Computed values

[PBE] ScNiBeN (space group #129): net spin moment = 0.00 μB/atom
[r2SCAN] Sr3Ti2Ge3O11 (space group #65): crystal density = 4.92 g/cm³, signed distance to the hull of all other phases (positive above) = 122 meV/atom, cohesive energy = 5.69 eV per atom
[PBE] FeScSbO6 (space group P-31c): net spin moment = 0.22 μB/atom
[HSE06] RbScO2 (space group #187): cell volume per atom = 14.5 Å³ per atom; vs experiment: RbScO2 (P63/mmc): volume 14.63 Å³/atom (diffraction)
[r2SCAN+rVV10] Np2Se5 (space group P42/nmc): net spin moment = 0.00 μB/atom
[r2SCAN+rVV10] Ba3Sn2O5(OH)4 (space group P-1): crystal density = 6.14 g/cm³, cohesive energy = 4.82 eV per atom
[r2SCAN] LaOs2Ga2B (space group #123): ΔHf = -0.56 eV per atom
[PBE0] CaB2O4 (space group #15): Eg (PBE0) = 7.93 eV
[r2SCAN] Sr2BC2N2(CN) (space group #8): cell volume per atom = 16.7 Å³ per atom
[r2SCAN] Sr3WO6 (space group #148): net spin moment = 0.00 μB/atom
[r2SCAN+rVV10 with independent particles and HSE06's gap, where absorption reaches 1 per μm] NaAgHgO2 (space group #9), gap: HSE06, wavelength: 589, thickness: 500 (remark: by direct transitions alone, 0.46 eV above the indirect gap): absorption onset (α = 1 μm⁻¹) = 1.85 eV
[r2SCAN+rVV10] NbKr2Br5 (space group #2), no spin: incompressibility = 9 GPa
[r2SCAN+U] Y2NiMnO6 (space group #14): crystal density = 5.93 g/cm³, signed distance to the hull of all other phases (positive above) = -33 meV/atom
[r2SCAN] LaInO3 (space group #63): calculated bandgap energy = 3.34 eV
[r2SCAN] LiNbO3 (space group I4/mcm): net spin moment = 0.00 μB/atom
[PBE] RbNaGd2O4 (space group #63): calculated minimum direct band gap = 3.13 eV
[r2SCAN+D4] Si5H8Cl4 (space group #82): ΔHf = -0.42 eV per atom
[r2SCAN] MgTi4N2 (space group #160): net spin moment = 0.00 μB/atom
[r2SCAN] Rb2Mn6CuP5 (space group #107): ΔHf = -0.55 eV per atom
[r2SCAN] cubic antiperovskite Sr3SiO (space group #221), no spin: ΔHf = -1.47 eV per atom
[r2SCAN+U] KCr(SO4)2 (space group P-3): cell volume per atom = 13.2 Å³ per atom
[r2SCAN] RhSn (space group P63/mmc): G = 47 GPa, Young's modulus of elasticity = 127 GPa
[r2SCAN+U] HgV2O6 (space group #139): net spin moment = 0.00 μB/atom
[PBE] BaNdON (space group #14): ΔHf = -1.83 eV per atom